| formula | symmetry | method | result | measured |
|---|---|---|---|---|
| potassium copper selenide KCuSe | P63/mmc | r2SCAN meta-GGA | V/N 24.1 A^3/atom | volume = 24.06 Å³/atom (diffraction) |
| lithium vanadium chloride LiVCl3 | C2/m | r2SCAN+U+rVV10 | density 2.77 g/cm3; energy relative to the most stable decomposition products 29 meV per atom | - |